Calculated properties

Formula, Space group, Method, Remark, Formation energy [eV/atom], experimental value
HfNbVIrO8, Pmmm, GGA-PBEsol, -, -2.3, -
In₂O₂Te, "I4/mmm, no. 139", GGA-PBE, -, -0.9, -
LiSnN, "P6₃mc, no. 186", SevenNet-0 (machine-learned potential), -, -0.2, -
MoSi2-type AlAu₂, -, revPBE, -, -0.3, AlAu2 (γ): formation enthalpy -104.7 kJ/mol
La₃RuAl₂O₉, "P4/mmm, no. 123", GGA-PBE, doubtful: it includes the strain energy of another functional's geometry, -2.8, -
Sc₃B₅N₈, "P3m1, no. 156", r²SCAN+D3(BJ), -, -0.5, -
PtNi₃Si₄, "Pm, no. 6", LDA, doubtful: it includes the strain energy of another functional's geometry, -0.6, -
K₂Pb₂Se₅, "C2/c, no. 15", PET-OMat-S (machine-learned potential), -, -0.6, -
CrFe₄As₂, "P4₂/mnm, no. 136", GGA-PBE, -, 0.0, -
MnZnPBr, R3m, rev-vdW-DF2, -, -0.3, -
TaVC, P3m1, r²SCAN, -, -0.6, -
Ag₃Ni₃Sn₂, "P4mm, no. 99", SevenNet-0 (machine-learned potential), -, -0.1, -
AlNO₄, "P2₁, no. 4", r²SCAN, doubtful: it includes the strain energy of another functional's geometry, -1.0, -
TaPtNi2Si4, Pm, GGA-PBE, doubtful: it includes the strain energy of another functional's geometry, -0.3, -
ordered Sn₀.₅Si₀.₅O₂, "R3̄m, no. 166", GGA-PBE, doubtful, -1.8, -
Mn₃Al, "I4/mmm, no. 139", GGA-PBEsol, -, -0.1, -
FeZn₃O₄, "Pmn2₁, no. 31", PBE+U, -, -1.7, -
Mo₆BC₃, "Amm2, no. 38", BLYP, doubtful: it includes the strain energy of another functional's geometry, 0.2, -
TiCu, "P4/mmm, no. 123", GGA-PBE, -, -0.1, "TiCu (P4/nmm): formation enthalpy -22.2 kJ/mol (powder, calorimetry)"
yttrium monoaluminate (YAlO₃), "R3m, no. 160", LDA, doubtful: it includes the strain energy of another functional's geometry, -3.0, "YAlO3 (perovskite, Pnma): formation enthalpy -3.7589 eV/atom (298 K)"
In₂Ga₃AlP₆, "Cm, no. 8", PET-OMat-S (machine-learned potential), -, -0.4, -
CdSn₃S₄, "P4mm, no. 99", SevenNet-l3i5 (machine-learned potential), doubtful: it includes the strain energy of another functional's geometry, -0.3, -
β-trimagnesium diarsenide, -, PET-MAD-S 1.6 (machine-learned potential), -, -0.8, "Mg3As2 (phase not stated): formation enthalpy -371.5 kJ/mol, or -0.7701 eV/atom (298 K)"
Hf2TiN3, P-3m1, GGA-PBE, -, -1.7, -
AlNbCSi, R3m, vdW-DF-cx, doubtful: it includes the strain energy of another functional's geometry, -0.3, -
CaSrHf2O6, Amm2, GGA-PBEsol, -, -3.4, -
TiSn3S8, R-3m, PW91, -, -0.6, -
ordered Hf₀.₅Ti₀.₅B, "R3̄m, no. 166", GGA-PBE, -, -0.4, -
FeCo₂S₄, "Fd3̄m, no. 227", RPBE, -, -0.4, -
Pd2CoNiGe2Si2, Pm, GGA-PBE, -, -0.4, -
MgZnHgTe₃, "C222₁, no. 20", GGA-PBEsol, -, -0.4, -
TaInS₂, "P6₃/mmc, no. 194", PET-OMat-S (machine-learned potential), -, -0.9, -